Calculated properties

- 10^20.37 cm⁻³ Be-doped BP from growth at 1100 °C and anion share 0.35: VASP (PBEsol) (remark: in holes, at the solubility limit) doping limit in cm⁻³ (log10) 19.74
- Cu9K2S6 in Pm, #6: r2SCAN meta-GGA net spin moment 0.00 μ_B/atom
- TlMnSbO6 in P312: r²SCAN+U net spin moment 0.00 μ_B/atom
- MoS2: monolayer MoS2 with 1 C added and 2 S removed, structure e6fe27: our DFT code (PBEsol) energy relative to the initial configuration 0.09 eV
- Ga4HfV2(112) surface in I4/mmm, #139: r2SCAN meta-GGA E_vac − E_F 4.53 eV
- AcGaGe(101) surface in Imma, #74: r2SCAN meta-GGA E_vac − E_F 2.22 eV
- (111) surface of diamond strained by +2% and fully terminated with equal numbers of chlorine, fluorine and hydrogen atoms: VASP (PBE) reaction energy for surface grafting 0.893 eV per site, ionisation potential I_p 6.14 eV, E_ea 2.13 eV
- NV⁻ in 3C-SiC with side C at (+1.2, +2, −2)% strain: r²SCAN energies of spin-polarised determinants ΔE_ST (singlet minus triplet) 0.057 eV
- Mg-doped (10^15.8 cm⁻³) AlN alloyed with 3% GaN and grown at 1100 °C with an anion share of 1: VASP (PBEsol with hybrid band edges) acceptor depth 1.20 eV
- Si: silicon with 1 B and 1 Sb added, and 4 Si removed, structure 67a8c6: our DFT code (PBEsol) energy relative to the initial configuration -0.44 eV
- PbPt2Y(10-11) surface in P63/mmc, #194: r²SCAN+rVV10 surface energy per unit area 1.36 J m-2
- As2CuTh in P4/nmm, #129: r2SCAN meta-GGA formation energy per atom -0.91 eV/atom
- Rb2Li4O3 in I4/mmm: optB86b-vdW formation energy per atom -1.65 eV/atom
- I4MgSn in C2/m, #12: vdW-DF-cx ρ 4.81 g/cc, ΔE vs. competing phases 14 meV/atom
- Be3N3Tm in P63/mmc, #194: HSE06 hybrid DFT (remark: 4f levels left out) calculated direct gap E_g^dir 3.08 eV
- Li3NbSe4 in P-43m: derived from our DFT code (HSE06), and from the study of doping limits (r²SCAN+rVV10, against HSE06's band edges) doping-limit window width 1.52 eV
- CsBr2F in P4/mmm: r2SCAN meta-GGA calculated direct gap E_g^dir 2.21 eV
- F5I in I4, #79: vdW-DF-cx net spin moment 0.00 μ_B/atom
- HNTh in P42/mmc, #131: r²SCAN+rVV10 net spin moment 0.00 μ_B/atom
- SiC: 4H-SiC with 2 C added, structure 3cbb56: our DFT code (PBEsol) energy relative to the initial configuration -4.97 eV
- Cd2Cl6Hg in C2/m, #12: r²SCAN+D4 formation energy per atom -1.21 eV/atom
- Pb4Pt in P4/nbm, #125: r2SCAN meta-GGA volume 27.6 Å³ per atom [experiment: volume 26.55 Å³/atom (diffraction)]
- 10^20.3 cm⁻³ Nb-doped WS2 from growth at 1100 °C and anion share 0.7: our DFT code (r²SCAN) log₁₀ of the free-hole density n_h in cm⁻³ 20.30, thermodynamic supersaturation -0.362 eV
- AsBa2(10-12) surface in P-3m1, #164: DFT (PBE) E_vac − E_F 2.28 eV
- LiAgF6 in P-31c: DD-RSH-CAM with spin-orbit coupling calculated bandgap 6.47 eV
- −1% strained Pt/Co/Ru(0001) surface at a temperature of 400 °C and a pressure of 10000 Pa: RPBE (remark: counted from water less hydrogen) energy of adsorbed oxygen 2.46 eV
- gallium ejected from its lattice site in GaAs under an applied strain of +1%: our DFT code (PBE, frozen lattice) atomic displacement threshold energy (E_d) 7.45 eV, minimum electron kinetic energy for displacement (E_min) 198 keV, FP formation energy 6.18 eV, recombination barrier 1.27 eV
- Ge13O28Pb in Cmmm, #65: HSE06 hybrid DFT calculated E_gap with SO coupling 3.03 eV
- AlCsMo2O8 in P-3m1, #164: NEVPT2 vertical excitation energy to the ⁴T2 state of Cr(III) 2.07 eV, E(⁴T_1(F)) of Cr³⁺ 3.10 eV
- Rb2GeS3 in C2/m: r²SCAN+rVV10 ρ 2.90 g/cc, ΔE vs. competing phases 66 meV/atom, atomization energy per atom 3.55 eV/atom
- Pb2LuNbO6 in R3: r2SCAN meta-GGA stabilisation energy of the self-trapped hole relative to the delocalised hole 0.47 eV, position of the hole polaron level relative to the valence band edge 1.36 eV
- SiO2: α-quartz with 3 O added, in charge state −2, structure 138e6a: our DFT code (PBEsol) energy relative to the initial configuration -0.37 eV